Calculated properties

At the DFT (r2SCAN) level, a neutral H interstitial in Ca2PdRh [Fm-3m, cubic] (supercell of 32 atoms) shows a displacement d_max of the most displaced host atom of 0.103 Å.
According to PBEsol+SOC, MoMnFeAl [F-43m] has a DOS near E_F (about ±0.2 eV) of 0.422 states/eV per atom.
At the optPBE-vdW level, an Al dopant on a Mg site in CaGa2Mg [P4/mmm, tetragonal] (1/8 substitution) (remark: doubtful: it includes the strain energy of another functional's geometry) shows a substitutional energy of 0.4 eV.
At the HSE06+D3(BJ) level, a Te dopant on a Se site in 1T-Se2V (1/18 substitution) shows a DOS near E_F (about ±0.4 eV) of 0.255 states/eV per atom, a spin polarisation in the vicinity of the Fermi level of 41.95 %, a net magnetic moment of the simulation cell (spin only) of 10.19 μ_B and a max. atomic spin moment m_s of 1.617 μ_B.
According to MACE-MPA-0 (machine-learned potential), Ba2O5RbTa [Immm, orthorhombic] has a ΔE_f of -2.8 eV atom⁻¹.
According to hybrid DFT (HSE06), a (100)-oriented surface of Al2MoTi [Imm2, orthorhombic] (film 12.2 angstroms in thickness) has a work function Φ of 4.0 eV.
At the optB88-vdW level, AlAuCa [Pnma, orthorhombic] shows a DOS near E_F (about ±0.4 eV) of 0.446 states/eV per atom.
According to HISS, MoSi2-type AlAu2 has a DOS near E_F (about ±0.2 eV) of 0.200 states/eV per atom and an average v_F of 13.81 10⁵ m/s.
According to AM05, a neutral O interstitial in Cd3S2Se [Immm] (30-atom cell) has a calculated largest E_g near the Fermi energy of 0.547 eV and a calculated energy separation between the highest filled and lowest empty states of 0.547 eV.
According to DFT (r2SCAN), an As dopant on a Ge site in Ge2NY4 [I4/mmm, tetragonal] (1/10 substitution) has a unit-cell parameter a of 4.577 Å, a c-axis length of 15.24 Å, a mean dopant–neighbour distance over the 9 closest atoms of 3.219 Å and a ΔV/V (per-atom volumes) of -0.131 %.
According to hybrid DFT (HSE06), a Cd dopant on a W site in delta-NW [P-6m2, hexagonal] (1/18 substitution) has a substitutional energy of 0.2 eV.
According to RPA@r²SCAN, Mo2N3Nb [P6322, hexagonal] has a ΔE_f of -0.6 eV atom⁻¹.
At the DFT-PBEsol level, neutral Al on the Sn site in AlS2Sn [R-3m, rhombohedral] (supercell of 28 atoms) shows a DOS near E_F (about ±0.4 eV) of 0.175 states/eV per atom.
At the WC level, a (001)-oriented surface of Ti3W [Cmcm, orthorhombic] (film 4.4 angstroms in thickness) shows a work function Φ of 3.5 eV.
According to OFR2, neutral In on the As site (site 4 of 4) in As4In7PSb2 [R3m, rhombohedral] (pure-element reservoirs, 42-atom supercell) (remark: doubtful: it includes the strain energy of another functional's geometry) has a formation energy of 2.1 eV.
At the rev-vdW-DF2 level, Ba4BrCd4Cl3P4 [R3m, rhombohedral] shows a mass density of 4.573 g cm⁻³, an average distance from each atom to its closest neighbor of 2.849 Å, a unit-cell parameter a of 8.857 Å, a c-axis length of 20.99 Å, an average distance between Cl and its 3 nearest neighbours of 3.051 Å and an average distance between Br and its 3 nearest neighbours of 3.206 Å.
According to hybrid DFT (HSE06), a Sb dopant on an As site in chalcopyrite As2MgSi [I-42d, tetragonal] (1/32 substitution) has a calculated largest E_g near the Fermi energy of 1.770 eV and a calculated energy separation between the highest filled and lowest empty states of 1.770 eV. Experiment gives undoped As2MgSi (I-42d) an optical gap of 1.83 eV (at an unstated temperature).
At the DFT (r2SCAN) level, AuGaZr [P-6m2, hexagonal] shows a DOS near E_F (about ±0.2 eV) of 0.287 states/eV per atom.
At the DFT-PBEsol level, a neutral O self-interstitial in Ga4MgO8Zn [C2/m, monoclinic] (supercell of 28 atoms) shows a calculated largest E_g near the Fermi energy of 1.725 eV and a calculated energy separation between the highest filled and lowest empty states of 1.725 eV. Experimentally, undoped Zn0.5Mg0.5Ga2O4 (alloy, spinel, Fd-3m) has an optical gap of 4.75 eV (single crystal, pseudo-direct, optical absorption).
At the DFT (r2SCAN) level, GePt2Si [Pmc21, orthorhombic] shows a DOS near E_F (about ±0.4 eV) of 0.245 states/eV per atom.
According to DFT (r2SCAN), a neutral Sn vacancy (site 3 of 4) in Y3Sn7 [Cmmm] (30-atom cell) has an average outward displacement of the defect's nearest neighbors of -0.089 Å and a displacement d_max of the most displaced host atom of 0.357 Å.
At the DFT-PBEsol level, a Li dopant on a Mg site in Mg2Pd8Zn [Cmmm, orthorhombic] (1/6 substitution) shows a DOS near E_F (about ±0.4 eV) of 0.747 states/eV per atom.
At the DFT-PBEsol level, a Mn dopant on a Ti site in columbite O2Ti (1/8 substitution) shows a net magnetic moment of the simulation cell (spin only) of 3 μ_B and a max. atomic spin moment m_s of 2.454 μ_B.
At the SevenNet-l3i5 (machine-learned potential) level, Cr8N [P42/mnm, tetragonal] shows a ΔE_f of -0.1 eV atom⁻¹.